{"compound": "Ba2FeNbO6", "space_group": "P4/mmm", "system": "P4/mmm order with 33% unlike pairs", "method": "HSE06 hybrid DFT", "magnetization M [μB/atom]": 0.50}
{"compound": "Cu₃Au₂", "space_group": "R-3m, no. 166", "method": "SOGGA", "calculated bandgap energy [eV]": 0.00}
{"compound": "In₂Mg₂S₃Te₂", "space_group": "P-3m1, no. 164", "method": "r2SCAN meta-GGA", "hole eff. mass (directional harmonic avg.) [m_0]": 0.300}
{"compound": "C14N2H6SeO", "space_group": "P1", "method": "r²SCAN+D4", "volume [A^3/atom]": 10.4}
{"compound": "Sc6GeTe3Se2", "space_group": "C2/m", "method": "HSE06 hybrid DFT", "ΔHf [eV atom⁻¹]": -1.45}
{"compound": "Ga₅Co₄Rh", "space_group": "P4/mmm, no. 123", "system": "+0.5% uniaxial strain along [001]", "method": "HSE06 hybrid DFT", "magnetization M [μB/atom]": 0.35}
{"compound": "BiNb2Te3", "space_group": "P-3m1", "system": "on the lattice of BiSb2Te3", "method": "rev-vdW-DF2", "remark": "doubtful: a control may not isolate what it is meant to, or may not be quite as described", "near-Fermi-level density of states (DOS, window half-width ≈ 0.4 eV) [states/eV per atom]": 0.574}
{"compound": "InGa3As3Bi", "space_group": "R3m", "method": "GGA-PBEsol", "volume [A^3/atom]": 26.1}
{"compound": "Ge8S3Se4Te", "space_group": "P4/mmm", "method": "PET-OMat-S (machine-learned potential)", "ΔHf [eV atom⁻¹]": -0.16}
{"compound": "CuGe₂SSe₂", "space_group": "P3m1, no. 156", "method": "GGA-PBEsol", "crystal density [g/cc]": 6.007, "nearest-neighbor distance averaged over all atoms [Å]": 2.600, "unit-cell parameter a [Å]": 3.736, "c lattice constant [Å]": 18.24, "mean distance between the copper site and the 6 closest atoms [Å]": 2.556}
{"compound": "double perovskite WNiSr₂O₆", "space_group": "I4/m, no. 87", "system": "-2% uniaxial strain along [001]", "experimental value": "WNiSr2O6 (I4/m): ordered moment 1.9 μB (for Ni, give or take 0.2, at 1.5 K, by neutron diffraction, on a powder)", "method": "vdW-DF-cx", "hole eff. mass (directional harmonic avg.) [m_0]": 0.709, "maximum local spin moment [μB]": 1.562}
{"compound": "Na₄Cd₄P₂BiSb", "space_group": "Pm, no. 6", "system": "+1.12% shear strain between [100] and [010]", "method": "PET-MAD-S 1.6 (machine-learned potential)", "strain energy [meV per atom]": 0.259, "σ_shear [GPa]": 0.270}